Ba<sub>2</sub>LaAsO<sub>6</sub> [C2/m] (at the lattice parameters of Ba<sub>2</sub>LaSbO<sub>6</sub>) was studied in DFT (PBEsol) (remark: doubtful), where its hole effective mass m<sub>h</sub>* harmonically averaged over directions equals 1.593 m0.
Within SevenNet-l3i5 (machine-learned potential), ScVSi<sub>2</sub>S<sub>2</sub> [P4mm] is found to have a G<sub>H</sub> of 42.65 GPa, an isotropic Young's modulus in the Voigt–Reuss–Hill (VRH) scheme of 111.1 GPa, a C<sub>11</sub> of 169.1 GPa, a C<sub>12</sub> of 62.10 GPa, a C<sub>13</sub> of 71.24 GPa and a C<sub>33</sub> of 111.2 GPa.
HfSn<sub>3</sub>S<sub>3</sub>Se<sub>5</sub> [P3m1] was studied in rev-vdW-DF2, where its E<sub>form</sub> equals -0.67 eV atom⁻¹.
VAsF [Cmmm] was studied in MACE-MPA-0 (machine-learned potential) (remark: not the ground state), where its lowest ω<sub>opt</sub>(Γ) (< 0 if imaginary) equals -111.3 cm^-1.
Within DFT (LDA), K<sub>4</sub>ZnPAs [R3m] (remark: doubtful) is found to have a hole effective mass m<sub>h</sub>* harmonically averaged over directions of 2.296 m0.
CuAu-I ordered In<sub>0.5</sub>Ga<sub>0.5</sub>As [P-4m2] (-0.75% (001) biaxial strain) was studied in PET-MAD-S 1.6 (machine-learned potential) (remark: without LO-TO splitting), where its top zone-centre optical mode equals 241 cm^-1.
PtAgCu3 [R3m] was studied in PET-OMAD-S (machine-learned potential), where its E<sub>form</sub> equals 0.00 eV atom⁻¹.
Within GW (G0W0@PBE), ordered Ge<sub>0.75</sub>Si<sub>0.25</sub> [P-4m2] (-2% (100) biaxial strain) (remark: doubtful: the step to a band edge, which was taken from another method's bands, may not hold here) is found to have a calculated min. direct gap of 0.607 eV.
LaAgOS [P3m1] (+2.25% shear strain between [1-100] and [0001]) was studied in PBE+D3(BJ), where its calculated min. direct gap equals 0.187 eV.
Within DFT (PBE), rocksalt SnAs [Fm-3m] (+2.4% [110]/[001] shear strain) is found to have an average band velocity magnitude at E<sub>F</sub> of 13.87 10⁵ m/s.
Within PET-OMAD-S+D3(BJ) (machine-learned potential), NaSbF<sub>6</sub> [Fm-3m] (ε_[110] = +1.6%, uniaxial) is found to have a strain energy E<sub>s</sub> of 0.194 meV/atom and a uniaxial stress σ (positive in tension) of 0.221 GPa.
Within PBE+D3(BJ), Pt<sub>3</sub>S<sub>2</sub>Se<sub>4</sub> [P3m1] (+1.5% (0001) biaxial strain) is found to have a strain energy E<sub>s</sub> of 5.396 meV/atom and a mean in-plane normal stress in the tension-positive convention of 2.982 GPa.
GaIn3O6 [Cm] (+2.4% biaxial strain in the (001) plane) was studied in DFT (PBE), where its calculated min. direct gap equals 1.034 eV.
Within DFT (r2SCAN), ZrSi<sub>3</sub>O<sub>8</sub> [Fmm2] (-1.5% (100) biaxial strain) is found to have a mean atomic volume of 20.2 Å^3/atom.
Measurements on SiO2 (quartz, P3121) find a band gap of 9.0 eV (approximate). Within HSE06@PBE, SiO<sub>2</sub> [Ima2] is found to have a calculated energy band gap of 7.46 eV.
ThZr<sub>2</sub>O<sub>6</sub> [C2/m] was studied in DFT (PBEsol), where its G<sub>H</sub> equals 56.34 GPa, its isotropic Young's modulus in the Voigt–Reuss–Hill (VRH) scheme equals 149.1 GPa, its Poisson's ratio from the Hill-averaged bulk and shear moduli equals 0.323, its speed of sound (longitudinal, polycrystalline) equals 5.754 km/s and its polycrystalline transverse sound velocity equals 2.939 km/s.
A sheet of SnZnSSe (-1% uniaxial strain in its plane, at right angles to a shortest lattice vector) was studied in hybrid DFT (HSE06), where its calculated min. direct gap equals 1.104 eV.
Within DFT (PBE), CaCd<sub>2</sub>ZnO<sub>4</sub> [P3m1] is found to have a mean atomic volume of 16.0 Å^3/atom.
Al<sub>3</sub>Sb<sub>2</sub>As [P3m1] was studied in PBE0@PBE, where its calculated energy band gap equals 1.59 eV.
Experimentally, unstrained FePS3 (C2/m) has a volume of 19.73 Å³/atom (diffraction). Within optB88-vdW, FePS<sub>3</sub> [C2/m] (-2.4% (001) biaxial strain) (remark: not the ground state) is found to have a mean atomic volume of 19.0 Å^3/atom.
MnS [P6<sub>3</sub>/mmc] was studied in r²SCAN+rVV10, where its calculated min. direct gap equals 1.151 eV.
Within DFT (PBE), Na3NiSb2 [Ibam] is found to have a mean atomic volume of 27.7 Å^3/atom.
Within DFT (PBEsol), Ca<sub>3</sub>Pb [Pm-3m] (biaxially strained by +2% in the (110) plane, cell otherwise fixed) is found to have a strain energy E<sub>s</sub> of 5.364 meV/atom and a mean in-plane normal stress in the tension-positive convention of 1.403 GPa.
ZrSiS [P4/nmm] was studied in DFT (LDA), where its E<sub>form</sub> equals -1.45 eV atom⁻¹.